Computed values

We ran DFT-PBEsol on the (010) surface of TiSi (Cmmm) (6.2 Å film) and found that its work function is 3.7 eV.

When a (110) slab of Li2AgCd (F-43m) (d_slab = 11.4 Å) is calculated with DFT-PBEsol, the work function is 3.8 eV.

When the (10-10) surface of Mg2Cu3Si (P63/mmc) (12.9 Å film) is calculated with AM05, the work function is 3.5 eV.

When a sheet of ZrPtSe2Te2 (Pm) (2-layer slab) is calculated with PBE+D3(BJ) (remark: doubtful), the work function is 4.8 eV.

When a (100) film of MnP (about 8 Å thick, with B for the outermost P) is calculated with DFT-PBE, the work function is 4.9 eV.

When a (100) slab of MgZn4O5 (C2/m) (d_slab = 8.7 Å) is calculated with DFT-r2SCAN, the work function is 4.9 eV.

When the (110) surface of AgCuAl2 (P4mm) (8.0 Å film) is calculated with DFT-PBEsol, the work function is 4.4 eV.

When a (010) slab of Ge2Sb2Te5 (Cm) (d_slab = 9.0 Å) is calculated with DFT (LDA), the work function is 4.9 eV. When Ge2Sb2Te5 (metastable rock salt, Fm-3m) is measured, the work function is 5.1 eV (film, (111) face, laser photoemission).